Calculated properties

formula  space group  case  theory  remark  formation energy [eV/atom]  measured
B2 YAu  Pm-3m  -  r2SCAN+rVV10  -  -0.90  -
KF  Fm-3m  -  r²SCAN  -  -2.94  formation enthalpy -568.5 kJ/mol, or -2.946 eV/atom (298 K, NIST-JANAF thermochemical tables)
AlB2-type MgB2  P6/mmm, hexagonal  -  vdW-DF-cx  -  -0.16  formation enthalpy -13.3 kcal/mol (298 K)
orthorhombic LiMgVO4  Cmcm, orthorhombic  -  r2SCAN+rVV10  -  -2.77  -
tetragonal ScCu2  I4/mmm, tetragonal  -  r²SCAN  -  -0.24  -
orthorhombic Ba2BiFeS5  Pnma, orthorhombic  -  HSE06+D3  -  -1.47  -
orthorhombic ThSi  Pnma, orthorhombic  -  PET-MAD (a learned potential that was trained on r2SCAN), at its own relaxed structure and not DFT's  -  -0.76  formation enthalpy -126 kJ/mol (298 K)
cubic GaV4Se8  -  -  AM05  -  -0.73  -
zinc-blende CdSe  F-43m  -  OFR2  -  -0.67  CdSe (P63mc): formation enthalpy -32.6 kcal/mol, or -0.707 eV/atom (300 K)
cubic TmPt2  Fd-3m, cubic  -  r2SCAN+D3  -  -1.20  -
L12 ZrRh3  -  -  MS2  -  -0.72  -
B2 MgAg  Pm-3m, cubic  -  r²SCAN  -  -0.21  formation enthalpy -37.6 kJ/mol, or -0.195 eV/atom (B2)
full-Heusler Co2FeGe  -  -  HSEsol  -  -0.34  formation enthalpy -46 kJ/mol (give or take 0.022, at 298 K, by direct synthesis calorimetry)
orthorhombic Cu2MgSiS4  Pmn21, orthorhombic  -  GGA-PBE  -  -0.71  -
Rb4Ge(P2S6)2  C2/c  -  HSE06  -  -0.76  -
monoclinic Sm2Mn3Sb4S12  C2/m, monoclinic  -  RPBE  -  -0.74  -
corundum-type Mg4Ta2O9  P-3c1, trigonal  -  revPBE+D3  -  -2.81  -
orthorhombic LaPt  Cmcm, orthorhombic  -  r2SCAN+D4  -  -1.25  formation enthalpy -1.03 eV/atom (298 K, high temperature calorimetry)
NaCl-type NdN  -  -  BEEF-vdW  -  -1.33  formation enthalpy -73 kcal/mol (NaCl type)
MAX-phase Ti2GaN  -  -  HSE06  -  -1.29  -
FeB-type YPt  -  -  r2SCAN, corrected for spin-orbit coupling  -  -1.32  formation enthalpy -208 kJ/mol (powder, direct synthesis calorimetry at 1473 K)
monoclinic Sn2P2Se6  P21/c, monoclinic  -  SCAN  -  -0.25  -
monoclinic OsGe2  C2/m, monoclinic  -  r²SCAN  -  -0.06  -
Sm2Ti2O5S2  I4/mmm  -  LDA  -  -3.18  -
AlB2-type NbB2  P6/mmm  -  BLYP  -  -0.57  formation enthalpy -251 kJ/mol
montebrasite (LiAl(PO4)(OH))  -  -  HSE06  -  -2.46  -
cubic SrTiO3  Pm-3m  on the r2SCAN structure  RPA  from hcp Ti  -3.40  formation enthalpy -398.9 kcal/mol
monoclinic LaSbS2Br2  P21/c, monoclinic  -  HSE06  -  -1.48  -
monoclinic Eu2O2(SO4)  C2/c, monoclinic  -  r2SCAN+D4  -  -2.62  -
cubic Laves phase YIr2  -  -  r2SCAN+D3  -  -0.87  formation enthalpy -178.2 kJ/mol, or -0.6156 eV/atom (powder, direct synthesis calorimetry at 1473 K)
monoclinic Tl2Te  C2/c, monoclinic  -  r2SCAN, corrected for spin-orbit coupling  -  -0.30  formation enthalpy -19.2 kcal/mol (298 K)
hexagonal Lu5Ge3  P63/mcm, hexagonal  -  r2SCAN+rVV10  -  -0.90  formation enthalpy -745 kJ/mol (give or take 0.023, at 298 K)